| compound | space group | system | functional | result | experiment |
|---|---|---|---|---|---|
| PtNi | R-3m | on the lattice of CuNi | HSE06 | density of states within about 0.2 eV of the Fermi level 0.206 states/eV per atom; spin polarisation near the Fermi level 19.29 %; largest spin moment on one atom 1.136 μB | unstrained Ni0.5Pt0.5 (alloy, Fm-3m): ordered moment 0.28 μB (for Ni, magnetic diffuse neutron scattering) |
| GeTaSi2C3Sn | Cm | - | PBEsol | density of states within about 0.2 eV of the Fermi level 0.352 states/eV per atom; shear modulus (Hill average) 49.03 GPa; Young's modulus (Hill average) 131.6 GPa; Poisson's ratio (Hill average) 0.342; longitudinal speed of sound in a polycrystal 5.659 km/s; transverse speed of sound in a polycrystal 2.773 km/s | - |
| MgLaAgAu | R3m | - | N12 | density of states within about 0.2 eV of the Fermi level 0.758 states/eV per atom; mean Fermi velocity 4.645 10⁵ m/s | - |
| VNb2Pt | P42/mmc | - | rSCAN | density of states within about 0.2 eV of the Fermi level 0.867 states/eV per atom; spin polarisation near the Fermi level 23.66 %; largest spin moment on one atom 0.858 μB | - |